barium zirconate (C222_1, No. 20), in the BaTiO3 lattice | HSE | theoretical direct gap Eg,dir 4.650 eV; vs measured: unstrained BaZrO3 (cubic perovskite, Pm-3m): smallest direct gap 4.86 eV (UV-visible transmittance)